DFT results

When Pb4TeSe3 (Pm-3m) (-3.6% uniaxial strain along [111]) is calculated with optB86b-vdW (remark: without LO-TO splitting), the highest optical phonon frequency at Γ is 112 1/cm.

We ran GFN1-xTB (tight binding) on orthorhombic NbReMo2Se8 (Imm2, #44) (remark: doubtful: it relaxed to a cell whose proportions differ from the given one's by over 8%; without LO-TO splitting) and found that its highest optical phonon frequency at Γ is 296 1/cm.

We ran PET-OMat-S (machine-learned potential) on WMoN2 (P-3m1) (remark: without LO-TO splitting) and found that its highest optical phonon frequency at Γ is 571 1/cm.

Experimentally, unstrained ZnO (P63mc) has a highest zone-centre phonon of 551.7 cm⁻¹ (single crystal, 10 K, inelastic neutron scattering). When ZnO (-0.75% uniaxial strain parallel to [11-20]) is calculated with Tersoff (force field) (remark: without LO-TO splitting), the highest optical phonon frequency at Γ is 674 1/cm.